Experiment gives Na2IrO3 (C2/m) an ordered moment of 0.22 μB (single crystal, for Ir, single-crystal neutron diffraction). Na2IrO3 [C2/m] was studied in GGA-PBE, where its spin moment at the Ir site equals 0.45 μB.